{"formula": "Bi2P2Se3", "sg": "R-3m", "xc": "PET-MAD-S 1.6 (machine-learned potential)", "remark": "doubtful: it relaxed to a cell whose proportions differ from the given one's by over 8%", "incompressibility [GPa]": 26}
{"formula": "S3 Sb2", "case": "two-dimensional (2D) nanosheet, both in-plane lattice constants changed by -1%", "xc": "r²SCAN+D4", "conduction band minimum below the vacuum level [eV]": 4.65}
{"formula": "Bi2 Ni2 Sr1 Ti1", "sg": "No. 160", "xc": "DFT (PBEsol)", "a [Å]": 4.371, "unit-cell parameter c [Å]": 23.91, "density [g/cc]": 8.447, "average distance from each atom to its closest neighbor [Å]": 2.573, "minimum distance from Ti to its nearest neighbors [Å]": 2.290, "longest Ti–neighbour distance in the first coordination sphere [Å]": 2.290}
{"formula": "Mn1 O2 Zn1", "sg": "No. 12", "xc": "PBE+U", "remark": "doubtful: differences from other cells or methods may come from unequal k-meshes, smearings or other settings", "maximum spin magnetic moment on a single atom [μB]": 4.260}
{"formula": "Ba3Sn2", "sg": "P43212", "case": "-0.5% uniaxial strain along [001]", "xc": "HSE06@PBE", "remark": "doubtful: the k-points may have missed a band edge, or a crossing of bands", "theoretical band-gap energy [eV]": 0.87}
{"formula": "PtAg3", "sg": "Pm-3m", "case": "+1.5% biaxial strain in the (001) plane", "xc": "EAM (force field)", "remark": "without LO-TO splitting", "highest phonon wavenumber at q = 0 (without LO–TO splitting) [cm-1]": 191}
{"formula": "S3 Se1 V1 W1", "sg": "No. 156", "case": "in the NbWS₃Se lattice", "xc": "rev-vdW-DF2", "average distance from each atom to its closest neighbor [Å]": 2.429, "average nearest-neighbor distance at the 6-coordinate V site [Å]": 2.389}
{"formula": "ordered Hf₀.₆Zr₀.₄N", "sg": "No. 139", "xc": "DFT (r2SCAN)", "remark": "doubtful: it includes the strain energy of another functional's geometry", "E_f [eV/atom]": -1.98}
{"formula": "Al2 Ni1 Rh1", "sg": "No. 123", "case": "1.5 GPa", "xc": "MACE-MPA-0 (machine-learned potential)", "lowest zone-centre optic mode frequency (negative when imaginary) [cm-1]": 133.7}
{"formula": "Ni1 Sb1 Te4", "sg": "No. 10", "case": "+1.6% equibiaxial strain in (010)", "xc": "DFT-LDA", "D(E) averaged from about 0.2 eV below to about 0.2 eV above EF [states/eV per atom]": 0.590, "ΔE vs. the undeformed cell [meV per atom]": 3.942, "average in-plane normal stress (+ tensile, − compressive) [GPa]": 1.464}
{"formula": "Cu7 In1 O4", "sg": "No. 12", "xc": "DFT (r2SCAN)", "atomic volume [Å3/atom]": 14.1}
{"formula": "Cu", "xc": "DFT (PBEsol)", "remark": "doubtful", "single-crystal elastic constant C12 [GPa]": 144.6, "experiment": "C12 122.1 GPa (single crystal, 298 K)"}
{"formula": "Hf1 O7 Sr3 Ti1", "sg": "No. 107", "xc": "DFT (PBEsol)", "atomic volume [Å3/atom]": 13.7}
{"formula": "As2 Ga1 In2 N1", "sg": "No. 156", "case": "4.5 GPa", "xc": "DFT-LDA", "theoretical band-gap energy [eV]": 0.00}
{"formula": "O8 Rb3 Ta1", "sg": "No. 121", "case": "uniaxial strain ∥ [100]: +1.2%", "xc": "DFT (r2SCAN)", "ΔE vs. the undeformed cell [meV per atom]": 0.454, "uniaxial stress σ (positive in tension) [GPa]": 0.828}
{"formula": "Ga7AlSb8", "sg": "P3m1", "xc": "HSE06@PBE", "theoretical minimum direct band gap [eV]": 0.707}
{"formula": "ordered AlP₀.₇₅As₀.₂₅", "sg": "No. 38", "case": "uniaxial strain ∥ [010]: -1.2%", "xc": "GFN1-xTB (tight binding)", "ΔE vs. the undeformed cell [meV per atom]": 0.948, "uniaxial stress σ (positive in tension) [GPa]": -1.193}
{"formula": "ordered In₀.₅Al₀.₂₅Ga₀.₂₅P₀.₂₅As₀.₇₅", "sg": "No. 160", "xc": "DFT (PBE)", "E_f [eV/atom]": -0.30}
{"formula": "hexagonal BaCl₂", "xc": "PET-OMat-S+D3(BJ) (machine-learned potential)", "incompressibility [GPa]": 36, "experiment": "BaCl2 (Pnma): bulk modulus 47.2 GPa"}
{"formula": "La1 Mn1 Zn2", "sg": "No. 123", "case": "uniaxial strain ∥ [100]: -2%", "xc": "DFT (PBEsol)", "theoretical band-gap energy [eV]": 0.00}
{"formula": "Cd2 Cu1 O4 Zn1", "sg": "No. 156", "xc": "SevenNet-l3i5 (machine-learned potential)", "remark": "without LO-TO splitting", "highest phonon wavenumber at q = 0 (without LO–TO splitting) [cm-1]": 517}
{"formula": "C2 Si1 Ti1", "sg": "No. 186", "xc": "PET-MAD-S 1.6 (machine-learned potential)", "remark": "without LO-TO splitting", "highest phonon wavenumber at q = 0 (without LO–TO splitting) [cm-1]": 840}
{"formula": "LaLuSe3", "sg": "C2/m", "xc": "MACE-MPA-0 (machine-learned potential)", "remark": "doubtful: it relaxed to a cell whose proportions differ from the given one's by over 8%; without LO-TO splitting", "highest phonon wavenumber at q = 0 (without LO–TO splitting) [cm-1]": 181}
{"formula": "As1 Bi3 S1 Se2", "sg": "No. 8", "case": "8 GPa", "xc": "PBE+D3(BJ)", "theoretical band-gap energy [eV]": 0.00}
{"formula": "Lu4 O12 Ti3", "sg": "No. 148", "case": "(0001)-plane biaxial strain: -3%, cell clamped out of plane", "xc": "DFT (PBEsol)", "remark": "doubtful", "hole effective mass (harmonic mean over directions) [m_0]": 1.655}
{"formula": "D022 TaAl₃", "case": "16 GPa", "xc": "vdW-DF-C09", "atomic volume [Å3/atom]": 14.3, "experiment": "TaAl3 (I4/mmm) at ambient pressure: volume 15.75 Å³/atom (293 K, diffraction)"}
{"formula": "Al2 Ga1 N3", "sg": "No. 8", "case": "+1% equibiaxial strain in (001)", "xc": "DFT (PBE)", "longest Al–neighbour distance in the first coordination sphere [Å]": 1.934, "out-of-plane strain normal to (001) [%]": -0.680}
{"formula": "Al2 La1 O6 Y1", "sg": "No. 164", "xc": "hybrid DFT (HSE06)", "theoretical minimum direct band gap [eV]": 5.247}
{"formula": "Ga4 N1 P3", "sg": "No. 8", "case": "+1.2% equibiaxial strain in (010)", "xc": "DFT (PBE)", "ΔE vs. the undeformed cell [meV per atom]": 2.960, "average in-plane normal stress (+ tensile, − compressive) [GPa]": 2.146}
{"formula": "S1 Si1 Te3", "sg": "No. 8", "xc": "DFT (r2SCAN)", "remark": "doubtful: it includes the strain energy of another functional's geometry", "E_f [eV/atom]": 0.09}
{"formula": "D022 NbPd₃", "case": "-1.2% equibiaxial strain in (100)", "xc": "DFT (r2SCAN)", "unit-cell parameter c [Å]": 7.933, "density [g/cc]": 11.29, "average distance from each atom to its closest neighbor [Å]": 2.762, "minimum distance from Pd to its nearest neighbors [Å]": 2.761, "longest Pd–neighbour distance in the first coordination sphere [Å]": 2.809, "out-of-plane strain normal to (100) [%]": 1.499, "experiment": "unstrained NbPd3 (I4/mmm): a = 3.87, c = 7.96 Å (diffraction)"}
{"formula": "F9 Mn1 Rb1 Zn3", "sg": "No. 188", "xc": "DFT (r2SCAN)", "maximum spin magnetic moment on a single atom [μB]": 4.630}